Calculated properties

compound & symmetry & system & experiment & method & result \\
\hline
In2AlAsSb2 & Imm2 & - & - & SevenNet-0+D3(BJ) (machine-learned potential) & max. Γ phonon freq. (computed cell) 304.0 cm-1 \\
CsISO2 & Cm & - & - & DFT-PBEsol & max. Γ phonon freq. (computed cell) 740.2 cm-1; mixing energy relative to CsIO3 and CsIS3 in the R3m structure 72.99 meV per atom \\
MnTe & Cmc2_1 & (100) biaxial strain, ε = -2.4% & unstrained MnTe (P63/mmc): ordered moment = 4.35 μB (single crystal, for Mn, single-crystal neutron diffraction at 90 K) & DFT-PBEsol & max. Γ phonon freq. (computed cell) 206.8 cm-1; maximum spin magnetic moment on a single atom 4.091 μB; energy relative to the unstrained structure 5.146 meV per atom; average in-plane normal stress (+ tensile, − compressive) -1.145 GPa \\
Sn2PbSTe2 & Cm & - & - & DFT-PBEsol & max. Γ phonon freq. (computed cell) 178.8 cm-1 \\